{"compound": "Nb10PbSi", "space_group": "#12", "method": "HSE06", "energy of formation [eV/atom]": -0.10}
{"compound": "Ti3Cu", "space_group": "#223", "system": "lattice fixed to that of Ti3Au", "method": "HISS+SOC", "calculated band gap [eV]": 0.00}
{"compound": "Ni2CuAl", "space_group": "#139", "method": "r2SCAN", "resistivity times mean free path, ρλ (in the basal plane) [10⁻¹⁶ Ω m²]": 14.21, "resistivity times mean free path, ρλ (along c) [10⁻¹⁶ Ω m²]": 6.038, "energy relative to the P4/mmm structure [meV/atom]": 6.70}
{"compound": "Ag3ZrF7", "space_group": "Cm", "method": "SevenNet-0 (machine-learned potential)", "shear modulus (Hill average) [GPa]": 5.88, "Young's modulus (Hill average) [GPa]": 16.23, "Poisson's ratio (Hill average)": 0.379, "longitudinal speed of sound in a polycrystal [km/s]": 2.433, "transverse speed of sound in a polycrystal [km/s]": 1.073, "elastic Debye temperature [K]": 142.5}
{"compound": "Ba2SrO3", "space_group": "#63", "method": "PBEsol", "static permittivity": 22.0}
{"compound": "Li6NCl3", "space_group": "#164", "method": "MACE-MPA-0 (machine-learned potential)", "lowest optical phonon at the zone centre (negative if imaginary) [cm⁻¹]": 70.62}
{"compound": "LiICl2", "space_group": "P63/mmc", "method": "GAM", "lowest optical phonon at the zone centre (negative if imaginary) [cm⁻¹]": -46.41}
{"compound": "CaNbP", "space_group": "#129", "method": "PET-MAD-S 1.6 (machine-learned potential)", "lowest optical phonon at the zone centre (negative if imaginary) [cm⁻¹]": 165.9}
{"compound": "MgIr3", "space_group": "#44", "system": "external pressure of 6 GPa", "method": "HISS+SOC", "density of states within about 0.2 eV of the Fermi level [states/eV per atom]": 0.352, "mean Fermi velocity [10⁵ m/s]": 6.642}
{"compound": "Hf2CS MAX phase", "method": "r2SCAN", "phonon-limited resistivity at 300 K [μΩ cm]": 14.1}
{"compound": "HfPt2Se5Te", "space_group": "#156", "system": "under biaxial strain of -0.8% in the (0001) plane", "method": "vdW-DF3-opt2", "calculated band gap [eV]": 0.00}
{"compound": "Ga2SeTe2", "space_group": "Imm2", "method": "LC-ωPBE", "calculated smallest direct gap [eV]": 6.563, "lab value": "Ga2SeTe2 (defect zincblende with ordered vacancy planes, F-43m): band gap 1.22 eV (optical transmission and reflectance)"}